Task: estimate the a learned potential, on a structure that the potential relaxed and DFT didn't result for Fe$_{2}$AsO$_{5}$ (I4$_{1}$/amd).
Answer: mean atomic volume of the structure optimised with a machine-learned potential and not with DFT 12.03 Å^3/atom, E$_{f}$ (MLIP energy and geometry, not DFT-relaxed) -1.579 eV per atom and ML-potential decomposition energy (negative if stable, structure relaxed by the potential and not by DFT) 58 meV/atom

Q: What does r2SCAN+rVV10 give for Tl$_{2}$Cd$_{3}$Te$_{4}$ (P-3m1)?
A: The shear modulus μ is 12 GPa and the modulus of elasticity is 32 GPa.

Q: What does r2SCAN+U give for Cs$_{3}$CoFe$_{3}$O$_{8}$ (P1)?
A: The E$_{form}$ is -1.62 eV per atom.

Q: What does r²SCAN give for GdNiGe (Pnma)?
A: The density is 8.87 g/cc, the formation energy with respect to competing phases is -25 meV/atom, the atomization energy per atom is 4.95 eV per atom and the density of states at the Fermi level is 0.64 per eV per atom.

Task: estimate the r2SCAN+rVV10 result for Cs$_{2}$ZnMn$_{2}$Se$_{4}$ (P4$_{2}$/nnm).
Answer: magnetic moment per atom 0.00 μB/atom

Q: What does r2SCAN+U give for CsK$_{2}$MoF$_{6}$ (F-43m)?
A: The magnetic moment per atom is 0.30 μB/atom.

Task: estimate the r²SCAN result for SrCrSiO$_{4}$ (C2/c).
Answer: atomic volume 13.5 Å^3/atom

Q: What does r2SCAN+U give for Na$_{2}$FeBO$_{4}$ (Pc)?
A: The E$_{form}$ is -2.08 eV per atom.

Task: estimate the r2SCAN0 result for calcite-type GaBO3 (R-3c).
Answer: atomic volume 8.4 Å^3/atom
In the lab, GaBO3 (R-3c) shows a volume of 8.53 Å³/atom (100 K, diffraction).

Task: estimate the r²SCAN result for Ni$_{2}$BO$_{4}$ (Fd-3m).
Answer: E$_{form}$ -1.48 eV per atom

Task: estimate the r²SCAN result for RbNaZrF6 (P4/nmm).
Answer: E$_{form}$ -3.65 eV per atom

Task: estimate the r²SCAN result for GdRe$_{4}$GeB (Cmmm).
Answer: magnetic moment per atom 0.00 μB/atom